GGA-PBEsol run on CdZn3S2Te2 (space group Cmm2), -2% biaxial strain in the (010) plane finished: volume = 24.2 Å³ per atom
CHGNet 0.3.0 (machine-learned potential) run on SnBi₂PbO₆ (space group P4/mmm, #123), at 1.5 GPa finished: volume = 16.3 Å³ per atom
GGA-PBE run on WNbS₄, 2D form, +0.8% biaxial strain in its plane finished: work function φ = 5.91 eV
vdW-DF-cx run on HfTi3N4Cl4 (space group Cmm2) finished: hole effective mass (harmonic mean over directions) = 0.346 mₑ
GFN1-xTB (tight binding) run on β-copper mercury iodide (space group I4̄2m, #121), -1.2% uniaxial strain along [110] finished: volume = 33.2 Å³ per atom; vs observed: unstrained Cu2HgI4 (I-42m): volume 32.45 Å³/atom (diffraction)
GGA-PBEsol run on klockmannite copper(II) selenide, +0.8% biaxial strain in the (0001) plane finished: lattice constant a = 3.992 Å, c-axis lattice parameter = 17.12 Å, crystal density = 6.009 g/cc, mean NN distance = 2.363 Å, shortest Cu–X distance (X in the first shell) = 2.305 Å, maximum distance from Cu to its first-shell neighbors = 2.436 Å; vs observed: unstrained CuSe (P63/mmc): a = 3.938, c = 17.25 Å (diffraction), density 5.99 g/cm³ (298 K)
GGA-PBE run on CoFe2Ni (space group Cmmm) finished: DOS within ~0.2 eV of EF = 0.915 states/eV per atom, average Fermi velocity = 2.914 10⁵ m/s, near-EF spin polarization = -59.52 %, largest atomic spin magnetic moment = 2.611 Bohr magnetons, ħω_p (directional average) = 5.792 eV, direction-averaged ρλ = 7.728 10⁻¹⁶ Ω m²
BLYP run on Ru2Ir2Co (space group R3m) finished: magnetization M = 0.26 μ_B/atom
GGA-PBE run on Ru₅Ta₃B₂ (space group P4/mbm, #127), -2.4% uniaxial strain along [110] finished: DOS within ~0.4 eV of EF = 0.274 states/eV per atom, uniaxial stress (+ tensile, − compressive) = -10.09 GPa
PBE+D3 run on AlGaSb₂ (space group P3m1, #156) (remark: without LO-TO splitting) finished: highest optical phonon frequency at Γ = 313 1/cm
PET-OMat-S (machine-learned potential) run on Pt8In2Se (space group P4/mmm) finished: Hill-averaged shear modulus GH = 38.11 GPa, isotropic Young's modulus in the Voigt–Reuss–Hill (VRH) scheme = 105.9 GPa, c11 = 207.5 GPa, c12 = 154.0 GPa, c13 = 137.7 GPa, c33 = 171.6 GPa
GGA-PBE run on AuCu3-type YIn3 (space group Pm-3m) finished: VRH Poisson's ratio = 0.303, longitudinal wave speed cL in a polycrystal = 3.480 km/s, transverse elastic wave velocity in the polycrystal = 1.852 km/s, elastic-constant Debye temperature TD = 209.8 K